A 2D sheet of CaO4Cl2 [Ccce, no. 68] (1 layer) was studied in GW (G0W0@r²SCAN) (remark: doubtful), where its computed energy gap equals 6.7 eV.
A 2D sheet of Ta3Mo3S5NSe6 (middle pair) was studied in mBEEF (remark: doubtful: the cells may differ in a second way, such as a distortion that only some of them made, so their differences needn't come from the stated change), where its average DOS within approximately ±0.4 eV of the Fermi level equals 0.417 states/eV per atom.
Within MS0, Y3Ir2AgIn3 [P-62m, no. 189] (remark: doubtful) is found to have an average DOS within approximately ±0.2 eV of the Fermi level of 0.575 states/eV per atom.
Within r²SCAN, IrRhZnSn [F-43m] is found to have an average DOS within approximately ±0.2 eV of the Fermi level of 0.513 states/eV per atom and a Fermi velocity averaged over the Fermi surface of 4.068 10⁵ m/s.
A sheet of Hf2VTe6 [C2/m] (2 layers) was studied in PBEsol (remark: doubtful), where its average DOS within approximately ±0.2 eV of the Fermi level equals 0.567 states/eV per atom.
Within PET-MAD-S 1.6 (machine-learned potential), Sc5Sb4S [I4/mmm, no. 139] is found to have a ΔE_f of -1.3 eV per atom.
FeSi-type RuSi was studied in HSE06, where its computed largest E_g near the Fermi energy equals 0.768 eV and its computed gap between the highest occupied and lowest unoccupied levels equals 0.768 eV. Experiment gives it a band gap of 0.26 eV (electrical transport).
the Ag3Cu (11-20) surface [R-3m, no. 166] (4.2 Å film) was studied in EAM (force field), where its surface energy equals 1.1 J m-2.